Crystal  Symmetry  System  Method  Remark  Result  measured
monoclinic WO3  P21/c  -  PBEsol  -  a-axis lattice constant 7.618 Å; b lattice parameter 7.463 Å; unit-cell parameter c 7.717 Å; lattice parameter β (conventional cell) 90.29 degrees  a = 7.297, b = 7.528, c = 7.68 Å (monoclinic, powder, P21/n setting, XRD Rietveld refinement, on the paper's own axes)
In3P2As  P3m1  neutral vacant arsenic site (Va_As), 24-atom host supercell  TPSS  doubtful: the moment doesn't fit the electron count, so bands are partly filled on this k-mesh  net spin magnetisation per cell 0.516 μ_B; max. atomic spin moment m_s 0.051 μ_B  -
ZnS  Cm  Sb substituting for S (site 1 of 5), 1 in 15  LDA  doubtful: it includes the strain energy of another functional's geometry  substitutional energy 3.8 eV  -
FePdSn4  I422  -  PBEsol  -  electronic DOS in a window of about ±0.4 eV centered on the Fermi energy 0.586 states/eV per atom; spin polarization around the Fermi energy -25.21 %; max. atomic spin moment m_s 1.459 μ_B  -
(0001)-oriented W3Re surface  R-3m  film 5.4 angstroms in thickness  revPBE  -  work function φ 4.2 eV  -
(1 0 0)-oriented o-HfO2 surface  Pca21  film 7.8 angstroms in thickness  PBEsol  -  electron affinity 3.1 eV  HfO2 (phase not stated): electron affinity 2.7 eV
Au  -  (111) film, about 12 Å thick, with Pd for the outermost Au  PBE  -  work function φ 5.2 eV  -
AlPN2  C2/m  -  PBE0@PBE  -  calculated direct band gap 3.379 eV  -
Ti6C5N  P-3m1  -  PBEsol  -  electronic DOS in a window of about ±0.4 eV centered on the Fermi energy 0.208 states/eV per atom  -
güggenite (MgCu2O3)  -  (1 0 0) slab, film 8.1 angstroms in thickness  revPBE+D3(BJ)  -  calculated direct band gap 0.250 eV  bulk MgCu2O3 (Pmmn): band gap 1.0 eV
Ti5SiN8  I-4  neutral hydrogen interstitial (H_i), 28-atom host supercell  PBE  doubtful  net spin magnetisation per cell 0.338 μ_B; max. atomic spin moment m_s 0.048 μ_B  -
Fe9In2GeC3  P-3m1  -  LAK  doubtful: it includes the strain energy of another functional's geometry  formation energy referenced to the Pm-3m phases of Fe3InC and Fe3GeC -81.47 meV/atom  -
Mo2S3Se  Cm  sheet, 2 layers  rev-vdW-DF2  -  calculated direct band gap 1.236 eV  -
IrCoGeSi  P21  (001) surface, 14.3 Å film  PBE  -  work function φ 4.8 eV  -
Al2TeSe  P-6m2  -  LDA  -  calculated VBM–CBM gap 0.7 eV  -
K3As  P63/mmc  arsenic-site germanium (Ge_As), 1 out of 6  HSE06  doubtful  net spin magnetisation per cell 1 μ_B  -
(11-20)-oriented Al3BAs4 surface  R3m  film 5.8 angstroms in thickness  HSE06  -  calculated direct band gap 0.503 eV  -
(0 1 0)-oriented SiCO4 surface  Cc  film 7.8 angstroms in thickness  PBE  -  ⟨d_NN⟩ 1.408 Å; film thickness t from the outermost nuclear positions 7.165 Å; closest atom–atom distance 1.188 Å  -
ferroelectric LiTaO3  R3c  tantalum-site titanium (Ti_Ta), 1 out of 8  r²SCAN+D3(BJ)  -  calculated maximum gap around the Fermi energy 3.948 eV; calculated energy separation between the highest filled and lowest empty states 0.000 eV  undoped LiTaO3 (R3c): band gap 4.7 eV
(11-20)-oriented PbCdTe2 surface  R-3m  film 11.2 angstroms in thickness  RPBE  -  ionization energy 4.4 eV  -
2H-WTe2  P63/mmc  sheet, 2 layers  PBE  -  electron affinity 2.9 eV  -
(11-20)-oriented PbCdSeTe surface  R3m  film 8.7 angstroms in thickness  PBE  -  calculated direct band gap 1.847 eV  -
HfZrO4  I41/a  (110) surface, 3.6 Å film  SevenNet-l3i5+D3(BJ) (machine-learned potential)  -  surface energy σ 1.2 J/m^2  -
CdAl2  Immm  -  LDA  -  electronic DOS in a window of about ±0.2 eV centered on the Fermi energy 0.406 states/eV per atom; average band velocity magnitude at E_F 12.56 10⁵ m/s  -
Ta2NbB2  P4/mbm  -  PET-OMat-S (machine-learned potential)  -  volume 13 Å³ per atom  -
(1 1 1)-oriented diamond-cubic Ge surface  Fd-3m  9.9-Å-thick slab passivated with hydrogen  PBEsol  -  electron affinity 4.0 eV  -
(0 1 0)-oriented TaVO5 surface  P21/m  film 5.6 angstroms in thickness  PBE+U  -  ionization energy 6.7 eV  -
rosiaite-type CaSb2O6  -  -  MACE-MPA-0 (machine-learned potential)  -  heat of formation -2.1 eV atom⁻¹  -
InAs  -  slab cut parallel to the (110) plane, approx. thickness 13 Å, Sb instead of the outermost As  PBE  -  electron affinity 4.2 eV  -
Cs2NbF6  P-3m1  neutral interstitial cesium (Cs_i), 27-atom host supercell  PBE  doubtful  electronic DOS in a window of about ±0.4 eV centered on the Fermi energy 0.622 states/eV per atom  -
Mg6SeS5  P31m  -  PET-MAD-S 1.6 (machine-learned potential)  -  compression modulus 56 GPa  -
MoVS4  Pmmn  -  LDA  -  volume 16 Å³ per atom  -